{"compound": "Y12AgNb3O28 (yttrium silver niobium oxide)", "space_group": "#3", "method": "HSE06 hybrid DFT", "mean atomic volume [Å³ per atom]": 13.1}
{"compound": "In7Ga8Al16IrO48", "space_group": "P1", "method": "HSE06 hybrid DFT", "mean atomic volume [Å³ per atom]": 11.6}
{"compound": "intermetallic YMgCo4", "space_group": "#216", "method": "r2SCAN meta-GGA", "mean atomic volume [Å³ per atom]": 14.4}
{"compound": "ordered Na0.5Li0.5Sr2Co8Al6Si2", "space_group": "#99", "method": "r2SCAN meta-GGA", "mean atomic volume [Å³ per atom]": 15.8}
{"compound": "Sr3ScAlN4", "space_group": "Pnna", "method": "r2SCAN meta-GGA", "mean atomic volume [Å³ per atom]": 16.9}
{"compound": "Cu16Cd7InCmSn7Te24S8", "space_group": "P1", "method": "r²SCAN+rVV10", "mean atomic volume [Å³ per atom]": 27.3}
{"compound": "Cu2CoSiO4", "space_group": "#31", "method": "r²SCAN+U", "mean atomic volume [Å³ per atom]": 11.1}
{"compound": "CuHgCdTe3 (copper mercury cadmium telluride)", "space_group": "#12", "method": "r²SCAN+rVV10", "mean atomic volume [Å³ per atom]": 29.9}
{"compound": "La3Bi5O12 (lanthanum bismuth oxide)", "space_group": "#217", "method": "r²SCAN+U", "mean atomic volume [Å³ per atom]": 18.3}
{"compound": "ScCo3C (scandium cobalt carbide)", "space_group": "#221", "method": "r2SCAN meta-GGA", "mean atomic volume [Å³ per atom]": 11.3}
{"compound": "intermetallic W3Ni4Pd5", "space_group": "#47", "method": "r2SCAN meta-GGA", "mean atomic volume [Å³ per atom]": 13.5}
{"compound": "La3ThW6O24 (lanthanum thorium tungsten oxide)", "space_group": "#2", "method": "HSE06 hybrid DFT", "mean atomic volume [Å³ per atom]": 15.0}
{"compound": "Zr3Al4C6 (zirconium aluminum carbide)", "space_group": "#166", "method": "r2SCAN meta-GGA", "mean atomic volume [Å³ per atom]": 12.2, "measured": "Zr3Al4C6 (R3m): volume = 11.97 Å³/atom (diffraction)"}
{"compound": "GePH4Cl3", "space_group": "#160", "method": "r²SCAN+rVV10", "mean atomic volume [Å³ per atom]": 18.0}
{"compound": "Mg6TiSe8", "space_group": "Fm-3m", "method": "r²SCAN+rVV10", "mean atomic volume [Å³ per atom]": 21.2}
{"compound": "TmCuO2 (thulium copper oxide)", "space_group": "#194", "method": "HSE06 hybrid DFT", "mean atomic volume [Å³ per atom]": 14.7}
{"compound": "SrCuScS3 (strontium copper scandium sulfide)", "space_group": "#63", "method": "r2SCAN meta-GGA", "mean atomic volume [Å³ per atom]": 20.1}
{"compound": "ThVN3 (thorium vanadium nitride)", "space_group": "#62", "system": "no spin", "method": "r2SCAN meta-GGA", "mean atomic volume [Å³ per atom]": 11.6}
{"compound": "V6CoSi (vanadium cobalt silicide)", "space_group": "#200", "method": "r2SCAN meta-GGA", "mean atomic volume [Å³ per atom]": 12.6}
{"compound": "GdAg24AlRh6F48", "space_group": "P-1", "method": "r2SCAN meta-GGA", "mean atomic volume [Å³ per atom]": 13.9}
{"compound": "Sr19Ga2Sn19O40 (strontium gallium tin oxide)", "space_group": "#5", "method": "HSE06+D3", "mean atomic volume [Å³ per atom]": 19.4}
{"compound": "BeSi3As2", "space_group": "Cmc21", "method": "r2SCAN meta-GGA", "mean atomic volume [Å³ per atom]": 19.4}
{"compound": "intermetallic Pd2AuHg", "space_group": "#123", "method": "r2SCAN meta-GGA", "mean atomic volume [Å³ per atom]": 16.8}
{"compound": "MgTi2B6 (magnesium titanium boride)", "space_group": "#191", "method": "r2SCAN meta-GGA", "mean atomic volume [Å³ per atom]": 8.9}